| Crystal | Symmetry | System | Functional | Remark | Result | experimental value |
|---|---|---|---|---|---|---|
| S | C222₁, No. 20 | - | rev-vdW-DF2 | - | mean electron effective mass 0.66 electron masses | - |
| scheelite SrWO4 | I41/a | -3.6% biaxial strain in the (110) plane | HSE06+BSE | - | binding energy of the lowest direct exciton 1.626 eV; energy of the lowest bright exciton 4.594 eV; refractive index at 589 nm with excitons 1.972 | unstrained SrWO4 (scheelite, I41/a): refractive index 1.9157 (single crystal, at 435.8 nm, along c, minimum deviation prism) |
| Mg4SnSiO8 | P3m1 | -1% uniaxial strain along [1-100] | HSE06 | - | calculated smallest direct gap 4.798 eV | - |
| PbRu2S6 | P-31m | at 2 GPa | r2SCAN+SOC | - | volume 18.4 Å³ per atom | - |
| CdAuF₅ | P-1, No. 2 | biaxial ε_∥ = -2.25%, (001) plane | HSE06 | - | lattice constant a 4.109 Å; lattice constant b 5.169 Å; lattice constant c 5.993 Å; density 5.615 g/cm³; mean distance to the nearest neighbour 1.957 Å; shortest distance from Au to its first shell of neighbours 1.916 Å | - |
| Li₂AgF₃ | P-3m1, No. 164 | pressure: 4.5 GPa | LAK | - | hole mass (harmonic mean over directions) 2.752 m_e; median energy of the optical transitions 10.96 eV | - |
| CuAu₅In₂ | Pmm2, No. 25 | biaxial ε_∥ = -1%, (010) plane | PBEsol | - | energy relative to the unstrained cell 1.040 meV/atom; mean in-plane stress, positive in tension -0.852 GPa | - |
| W₂Ir₃Pt₃ | P-6m2, No. 187 | with the lattice vectors of W₂Ir₃Co₃ | PBEsol | - | density of states within about 0.2 eV of the Fermi level 0.756 states/eV per atom | - |
| AgAlO2 | Pna21 | -1% biaxial strain in the (001) plane | PET-MAD-S 1.6+D3(BJ) (machine-learned potential) | - | volume 12.5 Å³ per atom | unstrained AgAlO2 (Pna21): volume 12.73 Å³/atom (diffraction) |
| Sc₄RuCo₂Zn | R-3m, No. 166 | - | PBEsol+DMFT | - | largest lasting moment of a d shell in the paramagnet 0.232 μB; largest instantaneous moment of a d shell 1.447 μB; mass enhancement of the quasiparticles 1.236 | - |
| BaVAsO₆ | P-31m, No. 162 | - | MS0 | - | calculated band gap 2.10 eV | - |
| half-Heusler HfIrSb | - | - | optPBE-vdW | - | calculated band gap 0.69 eV | - |
| cubic K₂ReCl₆ | - | - | vdW-DF-cx | not the ground state; doubtful: it includes the strain energy of another functional's geometry | formation energy -1.70 eV per atom | formation enthalpy -1312 kJ/mol (cubic, 298 K) |
| MnFe₃B₄ | Cm, No. 8 | - | MACE-MPA-0 (machine-learned potential) | - | volume 7.8 Å³ per atom | - |
| LuCo | Pm-3m, No. 221 | - | r2SCAN | - | net magnetic moment 0.21 μB per atom | - |
| InPbBi | Cm, No. 8 | - | TM | - | density of states within about 0.2 eV of the Fermi level 0.508 states/eV per atom | - |
| IrRhSi₂ | P2₁/m, No. 11 | biaxial ε_∥ = +0.5%, (010) plane | SevenNet-l3i5 (machine-learned potential) | - | volume 14.2 Å³ per atom | - |
| MnGa₄ | Im-3m, No. 229 | biaxial ε_∥ = +1%, (110) plane | PBEsol | not the ground state | calculated band gap 0.00 eV | unstrained MnGa4 (Im-3m): band gap 0 eV (a metal, no gap) |
| CaNiAl3O7 | Cmme | - | PBE+U | - | volume 12.6 Å³ per atom | - |
| BaVI₄ | P2/m, No. 10 | - | PBEsol+DMFT | - | largest lasting moment of a d shell in the paramagnet 3.018 μB; largest instantaneous moment of a d shell 3.095 μB | - |
| In₇Te | Fm-3m, No. 225 | uniaxial strain ε = -1.6% along [111] | HSE06 | - | volume 28.0 Å³ per atom | - |
| Mg₆Si₂NF | Fm-3m, No. 225 | +1.6% equibiaxial strain in (111), other strain components zero | r2SCAN | - | calculated band gap 0.00 eV | - |
| FeRh₂Zn | P4/mmm, No. 123 | - | PBEsol+DMFT | - | largest lasting moment of a d shell in the paramagnet 2.898 μB; largest instantaneous moment of a d shell 3.051 μB | - |
| Co₃PdNi₂ | Amm2, No. 38 | - | HISS | - | calculated band gap 0.00 eV | - |
| NaHgS | C2/m, No. 12 | - | PBEsol | - | static dielectric constant 10.7 | - |
| Ta₅Ru | Cmmm, No. 65 | shear strain of +3% between the [010] and [100] directions | SevenNet-0 (machine-learned potential) | - | energy relative to the unstrained cell 1.137 meV/atom; shear stress 0.705 GPa | - |
| MgCd₂Te₃ | Cm, No. 8 | ordered variant in Cm | vdW-DF-C09 | doubtful: it includes the strain energy of another functional's geometry | formation energy -0.47 eV per atom | - |
| Ba3ZnAs2O | P4/mmm | - | SevenNet-l3i5 (machine-learned potential) | without LO-TO splitting | highest zone-center phonon frequency 303 cm⁻¹ | - |
| HfAuAg₄ | F-43m, No. 216 | - | HSE12 | - | density of states within about 0.2 eV of the Fermi level 0.376 states/eV per atom | - |
| Zr₂VGe₆ | C222, No. 21 | - | PBEsol | - | density of states within about 0.2 eV of the Fermi level 0.373 states/eV per atom; shear modulus (Hill average) 94.76 GPa; Young's modulus (Hill average) 228.7 GPa; Poisson's ratio (Hill average) 0.207; longitudinal speed of sound in a polycrystal 5.859 km/s; transverse speed of sound in a polycrystal 3.562 km/s | - |
| Ga₂Al₅P₄As₃ | R3m, No. 160 | - | r2SCAN | - | mean electron effective mass 0.34 electron masses | - |
| Ta₂Nb₂Ni₅ | Immm, No. 71 | - | PBEsol | - | volume 13.5 Å³ per atom | - |